Simulation summary

| crystal | space group | system | method | remark | result | observed |
|---|---|---|---|---|---|---|
| L12 CrPt3 | Pm-3m, #221 | +1.5% biaxial strain in the (110) plane | r2SCAN meta-GGA | - | wavenumber of the lowest-lying optical phonon at the Brillouin zone centre (negative if imaginary) 110.6 1/cm | - |
| C2GeSi5 | Pmm2, #25 | - | DFT (PBEsol) | - | density of states within about 0.4 eV of the Fermi energy 0.101 states/eV per atom; ω_max(Γ) of the simulation cell 802.9 1/cm | - |
| AsCdK | P4/nmm, #129 | - | DFT (PBEsol) | - | wavenumber of the lowest-lying optical phonon at the Brillouin zone centre (negative if imaginary) 63.59 1/cm; isotropic average of the lattice thermal conductivity tensor at 300 K 1.801 W/(m K); in-plane (⊥ c) lattice thermal conductivity at 300 K 2.203 W/(m K); lattice thermal conductivity κL along c at 300 K 0.998 W/(m K); κl,avg (300 K, no isotope scattering) 1.811 W/(m K) | - |
| MgZnSe2 | R-3m | +2% biaxial strain in the (0001) plane | DFT (PBEsol) | - | wavenumber of the lowest-lying optical phonon at the Brillouin zone centre (negative if imaginary) 36.23 1/cm | - |
| AuInSnZr | Pmmm, #47 | - | r2SCAN meta-GGA | - | mean atomic volume 20.9 Å^3/atom | - |
| Ge4TaV | C2/m, #12 | at 20 GPa | optB88-vdW | - | calculated energy band gap 0.00 eV | - |
| LaYSbN2 | I4mm | - | DFT-LDA | doubtful: it includes the strain energy of another functional's geometry | heat of formation -1.00 eV atom⁻¹ | - |
| GeNi2SbY | Fmm2, #42 | - | DFT-LDA | - | mean atomic volume 16.7 Å^3/atom | - |
| GeK2MgS3Se | Cm, #8 | - | HSE06 hybrid DFT | - | calculated energy band gap 3.69 eV | - |
| 6H-I2Pb | - | - | G0W0+BSE | - | refractive index at λ = 589 nm from the Bethe–Salpeter equation 2.872 | I2Pb (P-3m1): refractive index 2.7 |
| Ga2MgS3Se | P1, #1 | - | r2SCANh | - | mean atomic volume 23.0 Å^3/atom | - |
| AlO4V | F-43m, #216 | +2% biaxial strain in the (001) plane | DFT (PBEsol) | - | strain energy 3.537 meV per atom; average in-plane stress (σxx + σyy)/2 (tensile > 0) 1.384 GPa | - |
| PtHgS2 | P3m1 | - | r2SCANh | - | calculated energy band gap 1.25 eV | - |
| N3NbTaV | Cm, #8 | - | r2SCAN meta-GGA | - | heat of formation -1.31 eV atom⁻¹ | - |
| LiSb3O4Br2 | Amm2 | on the lattice of LiSb3O4Cl2 | DD-RSH-CAM | - | calculated direct band gap 3.930 eV | - |
| Al3CuIrNiZr3 | P-6, #174 | - | DFT (PBEsol) | without LO-TO splitting | top zone-centre optical mode 327 1/cm | - |
| Al8Si | I4/mmm, #139 | - | AM05 | doubtful: it includes the strain energy of another functional's geometry | heat of formation 0.02 eV atom⁻¹ | - |
| Al2B3N5 | I-4m2, #119 | at 2.5 GPa | HSE06 hybrid DFT | - | calculated direct band gap 4.660 eV | - |
| CaO2 | Cmcm, #63 | on the lattice of SrO2 | HSE06 hybrid DFT | - | wavenumber of the lowest-lying optical phonon at the Brillouin zone centre (negative if imaginary) 77.19 1/cm | - |
| Mg3O4Zn | C2/m, #12 | at 3 GPa | HSE06 hybrid DFT | - | calculated direct band gap 5.775 eV | - |
| AuBaCu | P-6m2, #187 | - | r2SCAN meta-GGA | - | unit cell dimension a 4.566 angstrom; cell length c 4.393 angstrom; density 8.329 g/cm^3; average nearest-neighbor distance 2.901 angstrom | - |
| K2BaW2O8 | R-3m | - | WC | doubtful | directional harmonic mean hole mass ⟨1/mh*⟩⁻¹ 3.810 m_0 | - |
| BBaPRu2 | I4mm, #107 | - | DFT (PBEsol) | - | bulk elastic modulus 95 GPa | - |
| MgO3Ti | Cmcm, #63 | - | MACE-MPA-0+D3(BJ) (machine-learned potential) | - | Voigt–Reuss–Hill shear modulus 72.86 GPa; VRH Young's modulus 193.7 GPa; Poisson's ratio (Voigt–Reuss–Hill average) 0.329; aggregate compressional wave velocity VP 8.333 km s⁻¹; vt (polycrystal) 4.203 km s⁻¹; Debye temperature from elastic wave velocities 658.4 K | MgO3Ti (R-3): Debye temperature 687 K (from elastic constants, from the density and sound velocities measured by Liebermann); MgO3Ti (ilmenite structure, R-3): longitudinal speed of sound 8.38 km/s (polycrystal), transverse speed of sound 4.49 km/s (polycrystal) |